Simulation summary

With r²SCAN, we obtain for orthorhombic ordered Zr2Si2AsSe0.5S0.5 (Amm2) a calculated energy band gap of 0.00 eV.
With r²SCAN+D4, we obtain for a 1T-zirconium(IV) telluride(0001) slab an electron work function of 5.02 eV.
With r²SCAN+rVV10, we obtain for orthorhombic CsAsSeS5 (Pmn21) an energy relative to competing phases of 41 meV/atom.
With HSE06, as a correction to r²SCAN+U+rVV10, we obtain for an orthorhombic Ni4(Se2O7)(SeO4)3(100) slab (Amm2) (remark: a learned potential puts a cut that couldn't be used 0.12 J/m² lower) an E_vac − E_VBM (HSE06) of 8.55 eV and a HSE06 electron affinity of the most stable surface of 4.34 eV.
With HSE, we obtain for monoclinic NaSiSe2 (P2/m) a calculated minimum direct band gap of 1.83 eV and a calculated SOC-corrected band gap of 1.81 eV.
Calculations on cubic Fe16Co32Si15 (Im-3m) with r²SCAN yield a largest atomic magnetic moment of 3.07 μB, a spontaneous magnetization of 1.54 T, a Fermi-level spin polarization magnitude of 99 % and a FM stabilisation energy against the most favourable competing order of 138 meV per magnetic atom.
Calculations on Th2TiN3 (Immm) with r²SCAN yield a calculated energy band gap of 0.00 eV.
Calculations on orthorhombic CoNiSi (Pnma) with r²SCAN yield a modulus of rigidity of 95 GPa and a Young's modulus of 247 GPa.
Calculations on Zn3WN4 (Pmn21) with r²SCAN+rVV10 yield a K0 of 166 GPa.
Calculations on rhombohedral zinc hexathiohypodiphosphate (Zn2P2S6) (R-3) with HSE yield a calculated energy band gap of 3.17 eV. Experiment gives Zn2P2S6 (C2/m) a band gap of 3.5 eV.
Calculations on cubic Ca6MgCu22 (Fm-3m) with r²SCAN yield a mass density of 6.02 g/cm^3, an energy relative to competing phases of 26 meV/atom, a cohesive energy Ec of 3.53 eV per atom and a density of states at the Fermi energy of 0.33 per eV per atom.
With r²SCAN+rVV10, we obtain for rhombohedral AlSiTe (R-3m) a magnetization M of 0.00 Bohr magnetons per atom.